Computed values

When Gd2RuAl3 (P63/mmc) is calculated with PBE, the largest atomic moment is 7.04 μB, the magnetisation is 1.41 T, the size of the spin polarisation at Fermi level is 7 % and the lead of parallel spins over the best other order is 1 meV per magnetic atom. We ran r2SCAN on BaCoCrP2 (I-4m2) and found that its density is 5.34 g/cm³, its cohesive energy is 4.26 eV/atom and its states at Fermi level is 0.402 per eV per atom. We ran r2SCAN0 on ordered Sr0.5Ca0.5HfO3 (Imm2) and found that its computed band gap is 6.93 eV. In the lab, CeNi2Sn2 (I4/mmm) shows a volume of 19.95 Å³/atom (diffraction). We ran r2SCAN on CeNi2Sn2 (I4/mmm) and found that its volume is 20.4 Å³ per atom. When ordered GeSe0.5S0.5 (Pmc21) is calculated with r2SCAN+rVV10, the energy of formation is -0.24 eV per atom. When Ca2FeP2 (Ibam) is calculated with r2SCAN, the net moment is 0.00 μB per atom. When Fe(OH)Cl2·H2O (P1) is calculated with r2SCAN+rVV10, the energy of formation is -1.15 eV per atom. We ran r2SCAN on ordered Rb0.4Na0.6N3 (P-1) and found that its density is 2.28 g/cm³, its energy above competing phases is 17 meV/atom and its cohesive energy is 3.96 eV/atom.